Simulation summary

formula; space group; system; theory; remark; ab-plane electron-phonon resistivity at 300 K [μΩ-cm]; c-axis resistivity due to electron-phonon scattering at 300 K [μΩ-cm]; dimensionless electron–phonon coupling λ_el-ph; electronic mean free path ℓ at 300 K [nm]; experimental value
Ti2AlN; P6_3/mmc; +1% biaxial strain in the (0001) plane; DFT-PBEsol; doubtful; 16.81; 22.20; 0.264; 8.528; unstrained Ti2AlN (MAX phase, P63/mmc): resistivity = 35.002 μΩ cm (polycrystal, conductivity of a pellet), resistivity = 25 μΩ cm (300 K, residual resistivity ratio 8.5)
rocksalt TaC; -; +3.6% uniaxial strain along [001], other dimensions held; DFT-PBEsol; doubtful; 17.63; 32.80; 1.047; 3.577; "unstrained TaC (NaCl type, Fm-3m): resistivity = 30 μΩ cm; unstrained TaC (rock salt, Fm-3m): electron–phonon coupling constant = 0.65 (powder, by McMillan's formula, specific heat and Tc with McMillan formula)"